First-principles data

[DFT-PBE] B2AsSb in R3m, under biaxial strain of +1.5% in the (11-20) plane: calculated band gap = 0.6 eV
[DFT-r2SCAN] Li2CN2 in I4/mmm: calculated band gap = 4.1 eV
[PBE0@PBE] zinc-blende CdSe in F-43m, +1.6% biaxial strain in the (111) plane: calculated band gap = 1.9 eV; vs lab value: unstrained CdSe (sphalerite, F-43m): band gap 1.7 eV (300 K, direct)
[AM05] zinc blende BeSe in F-43m: calculated band gap = 2.5 eV; vs lab value: band gap 4.2 eV
[DFT (LDA)] rock-salt SrTe in Fm-3m, -3% uniaxial strain along [001]: calculated band gap = 1.4 eV; vs lab value: unstrained SrTe (Fm-3m): smallest direct gap 3.6 eV (optical spectroscopy)
[DFT-PBE] C15 Ir2Y in Fd-3m: calculated band gap = 0.0 eV; vs lab value: band gap 0 eV (a metal, no gap)
[DFT-PBE] Al5MoAgTi in P4/mmm: calculated band gap = 0.0 eV
[r²SCANh] rock salt LiBr: calculated band gap = 6.7 eV; vs lab value: band gap 7.95 eV (NaCl structure)
[DFT (LDA)] PdMgSb in F-43m, same cell size and shape as MgNiSb: calculated band gap = 0.0 eV
[DFT-HSE06] CaSrO2 in P4/mmm: calculated band gap = 4.9 eV
[HSE06@PBE] AlGaAs2 in P-4m2, same cell size and shape as GaAlP2: calculated band gap = 1.9 eV
[HSE06@PBE] CdAs2O6 in P-31m, ε_[0001] = +1.5%, uniaxial: calculated band gap = 3.9 eV
[HSE06@PBE] ZnTe in F-43m: calculated band gap = 2.3 eV; vs lab value: band gap 2.28 eV (298 K)
[GW (G₀W₀@PBE)] zinc-blende GaP in F-43m, at 1 GPa: calculated band gap = 2.2 eV; vs lab value: GaP (F-43m) at ambient pressure: band gap 2.35 eV
[PBE0] 3C-SiC, under uniaxial strain of -2.4% in the [110] direction, other dimensions fixed: calculated band gap = 3.0 eV; vs lab value: unstrained SiC (β (cubic, 3C), F-43m): band gap 2.3 eV
[DFT-PBE] TaB in Cmcm: calculated band gap = 0.0 eV; vs lab value: band gap 0 eV (a metal, no gap)
[GW (G₀W₀@PBE)] BN in F-43m, ε_[110] = -3%, uniaxial: calculated band gap = 5.8 eV; vs lab value: unstrained BN (cubic, F-43m): band gap 6.36 eV
[GFN1-xTB (tight binding)] SiGe in P-3m1: calculated band gap = 0.0 eV; vs lab value: Si0.5Ge0.5 (alloy, amorphous): optical gap 1.45 eV (film, hydrogenated a-Si,Ge:H, about 50 at.% Ge, glow discharge, Tauc plot)
[HSE06@PBE] wurtzite CdS in P63mc, under 6 GPa: calculated band gap = 2.3 eV; vs lab value: CdS (P63mc) at ambient pressure: band gap 2.4 eV (295 K)
[PBEsol+D3(BJ)] In2Au in Fm-3m, ε_[110] = -2%, uniaxial: calculated band gap = 0.0 eV; vs lab value: unstrained In2Au (Fm-3m): band gap 0 eV (a metal, no gap)
[HSE06@PBE] calcite CaCO3: calculated band gap = 7.2 eV
[LAK] zinc-blende CdTe in F-43m, +2% biaxial strain in the (001) plane, other dimensions held: calculated band gap = 0.9 eV; vs lab value: unstrained CdTe (cubic, F-43m): band gap 1.45 eV
[DFT-HSE06] B1 CaTe, under biaxial strain of -2% in the (111) plane: calculated band gap = 2.1 eV; vs lab value: unstrained CaTe (Fm-3m): optical gap 4.1 eV
[DFT-r2SCAN] Cs2TiCl6 in Fm-3m, +0.8% biaxial strain in the (001) plane: calculated band gap = 2.6 eV; vs lab value: Cs2TiCl6 (Fm-3m): optical gap 2.54 eV (film, optical absorption onset)